Volume, by material and method

Mg2SiO4 (Pnma)
- calculated, r2SCAN meta-GGA: 9.17 Å³/atom
- lab: 10.37 Å³/atom (diffraction)
- lab: 10.37 Å³/atom (295 K, diffraction)

Na2(NH3)8P3H3 (P21/m)
- calculated, r²SCAN+rVV10: 9.42 Å³/atom
- lab: 10.16 Å³/atom (123 K, diffraction)

CeIr3B2 (P6/mmm)
- calculated, GGA-PBE: 13.75 Å³/atom
- calculated, GGA-PBEsol: 13.38 Å³/atom
- calculated, r2SCAN meta-GGA: 13.59 Å³/atom
- lab: 13.48 Å³/atom (diffraction)

CdC2H3PO3·H2O (Pmn21)
- calculated, r²SCAN+rVV10: 9.96 Å³/atom
- lab: 11.08 Å³/atom (100 K, diffraction)

Sr7GeN6 (Pbcn)
- calculated, r2SCAN meta-GGA: 18.74 Å³/atom
- lab: 18.76 Å³/atom (293 K, diffraction)

ferroelectric alpha-K2ZnBr4 (P21)
- calculated, HSEsol: 34.35 Å³/atom
- calculated, GGA-PBE: 36.04 Å³/atom
- lab: 32.63 Å³/atom (144 K, diffraction)

NpNi2 (Fd-3m)
- calculated, PET-OMat-S (machine-learned potential): 14.43 Å³/atom
- calculated, GGA-PBEsol: 13.82 Å³/atom
- calculated, HSE06 hybrid DFT: 15.07 Å³/atom
- lab: 14.90 Å³/atom (diffraction)

Os(NH3)4(NO)Cl3 (I4mm)
- calculated, r²SCAN+rVV10: 10.19 Å³/atom
- lab: 10.47 Å³/atom (diffraction)

CuP2 (P21/c)
- calculated, r2SCAN meta-GGA: 15.97 Å³/atom
- calculated, HSE06 hybrid DFT: 16.21 Å³/atom
- calculated, PBE0: 16.19 Å³/atom
- lab: 16.14 Å³/atom (diffraction)

Cs2K2TeO5 (P42/mnm)
- calculated, r²SCANh: 20.14 Å³/atom
- calculated, r2SCAN meta-GGA: 20.27 Å³/atom
- lab: 20.13 Å³/atom (diffraction)

Ag6Si2O7 (P21)
- calculated, r2SCAN meta-GGA: 13.81 Å³/atom
- lab: 13.73 Å³/atom (diffraction)

CaIrF6·2H2O (P21/c)
- calculated, r2SCAN meta-GGA: 10.7 Å³/atom
- lab: 10.93 Å³/atom (296 K, diffraction)

Mg5Hg3 (P63/mcm)
- calculated, GGA-PBE: 22.19 Å³/atom
- calculated, PET-MAD-S 1.6 (machine-learned potential): 21.44 Å³/atom
- calculated, r2SCAN meta-GGA: 21.56 Å³/atom
- lab: 21.90 Å³/atom (diffraction)

zircon-type YbVO4
- calculated, GGA-PBE: 13.38 Å³/atom
- calculated, GGA-PBEsol: 12.58 Å³/atom
- calculated, r2SCAN meta-GGA: 12.85 Å³/atom
- lab: 12.87 Å³/atom (diffraction)

PbAl2O4 (P1)
- calculated, r2SCAN meta-GGA: 15.03 Å³/atom
- calculated, GGA-PBE: 15.69 Å³/atom
- lab: 14.14 Å³/atom (diffraction)

CsGd2Ag3Se5 (Cmcm)
- calculated, r²SCAN+rVV10: 26.28 Å³/atom
- calculated, PBE+U: 27.45 Å³/atom
- lab: 26.35 Å³/atom (diffraction)